[revTPSS] NbVCr4 [F-43m], 1 + 1 superlattice: reflectivity R(λ = 589 nm) = 67.77 %, index of refraction n for 589 nm light = 4.750, extinction coefficient k at 589 nm = 5.089, index of refraction n for 193 nm light = 0.863, extinction coefficient k at 193 nm = 2.750
[PET-OMAD-S (machine-learned potential)] rhombohedral ZrTaC₂ [R3̄m], periodic 1/1 multilayer: polycrystalline shear modulus in the Voigt-Reuss-Hill approximation = 160.4 GPa, VRH-averaged elastic modulus E = 398.5 GPa, Hill-averaged Poisson ratio = 0.242, polycrystalline longitudinal elastic wave velocity v_l = 6.701 km/s, S-wave velocity of the polycrystalline material = 3.910 km/s, Debye characteristic temperature from elastic data = 568.5 K
[HSE06] rhombohedral Hf₃Nb₃Si₂ [R32], periodic 1/1 multilayer: calculated bandgap = 0.00 eV
[MACE-MPA-0 (machine-learned potential)] Ba2La4FeCo [R3m], 1 + 1 superlattice: volume = 37.0 Å3/atom
[r2SCAN+D3(BJ)] Po2Bi2S, sheet, two layers, parallel, Po over Bi: ionization energy = 4.97 eV
[PBEsol] orthorhombic NbIrCo₂ [Ama2]: near-Fermi-level density of states (DOS, window half-width ≈ 0.4 eV) = 0.910 states/eV per atom, spin polarization near E_F = -0.89 %, max. atomic spin moment m_s = 0.124 Bohr magnetons
[r2SCAN+rVV10] neptunyl fluoride, free-standing 2D crystal, bilayer, parallel stacking, O over O: max. atomic spin moment m_s = 1.107 Bohr magnetons, binding energy per unit area between the two layers = 0.057 J/m^2
[HSE06] lautite (CuAsS) [Pnma] (remark: doubtful: it includes the strain energy of another functional's geometry): formation energy = -0.26 eV/atom [lab value: formation enthalpy -64.11 kJ/mol (298 K, EMF with Cu+ solid electrolyte)]
[r²SCAN] cubic MnNbCo₄ [F4̄3m], periodic 1/1 multilayer: mass per unit volume = 8.582 g cm⁻³, mean nearest-neighbour distance = 2.487 Å, a = 6.671 Å, mean Nb–neighbor distance (16 nearest neighbors) = 2.797 Å, mean Mn–neighbor distance (16 nearest neighbors) = 2.796 Å
[rev-vdW-DF2] trigonal SnTeSe [P3̄m1], periodic 2/2 multilayer: volume = 27.9 Å3/atom
[PBEsol] Cu3Ni3C2 [R32], 1 + 1 superlattice (remark: doubtful: the average over energy may be far from the value at the Fermi level itself, and can even change the other way): near-Fermi-level density of states (DOS, window half-width ≈ 0.4 eV) = 0.360 states/eV per atom
[PBEsol] Ba4Sr6PdPt [Pmmm], 1 + 1 superlattice: volume = 47.3 Å3/atom
[r²SCAN] CrRuFeGa [F-43m] (remark: doubtful): formation energy = 0.03 eV/atom
[PBEsol+DMFT] hexagonal Co₁₀CuPd [P6̄m2], periodic 2/2 multilayer: maximum dynamically screened moment of a d shell in the paramagnetic state = 0.946 Bohr magnetons, largest instantaneous d-shell moment m_inst = 1.665 Bohr magnetons, effective mass enhancement = 2.149
[PET-OMat-S (machine-learned potential)] K2InGaS4 [P1], 2 + 2 superlattice: formation energy = -0.95 eV/atom
[PBEsol+DMFT] C54 titanium digermanide [Fddd]: maximum dynamically screened moment of a d shell in the paramagnetic state = 0.085 Bohr magnetons, largest instantaneous d-shell moment m_inst = 1.637 Bohr magnetons, effective mass enhancement = 1.114
[HISS] orthorhombic SrFeO₂ [Cmcm]: magnetic moment per atom = 1.00 μB/atom
[HSE06] Ca6Mg2CN [P4/mmm], 2 + 2 superlattice: volume = 26.4 Å3/atom
[PBEsol] CaF2-type nickel disilicide: volume = 13.0 Å3/atom [lab value: volume 13.17 Å³/atom (diffraction)]
[r2SCAN+rVV10] orthorhombic HfCoB₃ [Cmcm]: near-Fermi-level density of states (DOS, window half-width ≈ 0.4 eV) = 0.203 states/eV per atom
[PBEsol] Cu2CrSbTe4 [R-3m], 1 + 1 superlattice: volume = 29.8 Å3/atom
[SCAN+rVV10] LaAuAlGa2 [Imm2]: near-Fermi-level density of states (DOS, window half-width ≈ 0.4 eV) = 0.255 states/eV per atom
[HSE06] Zn2TeSe [I-42d]: volume = 25.9 Å3/atom
[HSE12] tetragonal Pt₃Mg₂In [P4/mmm]: volume = 16.3 Å3/atom
[LDA] KRbCu2C4 [P4/mmm], 2 + 2 superlattice: calculated bandgap = 2.03 eV
[HSE12s+SOC] Hf2Ti2In2AlGa [Pmm2], 2 + 2 superlattice: volume = 18.7 Å3/atom
[r²SCAN] rhombohedral FeCoRuGe [R3̄m], periodic 2/2 multilayer: near-Fermi-level density of states (DOS, window half-width ≈ 0.4 eV) = 0.297 states/eV per atom, spin polarization near E_F = 55.18 %, polycrystalline shear modulus in the Voigt-Reuss-Hill approximation = 90.85 GPa, VRH-averaged elastic modulus E = 240.1 GPa, max. atomic spin moment m_s = 3.183 Bohr magnetons, Hill-averaged Poisson ratio = 0.321
[r²SCAN] Au3CuIn [P3m1]: volume = 19.3 Å3/atom
[r²SCAN] tetragonal Ti₄Fe₂IrRh [P4/nmm], periodic 2/2 multilayer: near-Fermi-level density of states (DOS, window half-width ≈ 0.4 eV) = 0.576 states/eV per atom, spin polarization near E_F = 37.52 %, max. atomic spin moment m_s = 1.755 Bohr magnetons
[PET-OMAD-S (machine-learned potential)] hexagonal TiNbPd₄Al₂ [P6̄m2], periodic 1/1 multilayer: Debye characteristic temperature from elastic data = 351.8 K
[r²SCAN] orthorhombic ordered Ba₀.₅Sr₀.₅Ir [Pmc2₁]: a = 4.578 Å, lattice constant b = 5.793 Å, length of lattice vector c = 8.853 Å, mass per unit volume = 8.621 g cm⁻³, mean nearest-neighbour distance = 2.766 Å, mean Ba–neighbor distance (13 nearest neighbors) = 3.653 Å
[SG4] orthorhombic Cu₂GeSTe₂ [Imm2]: calculated bandgap = 0.00 eV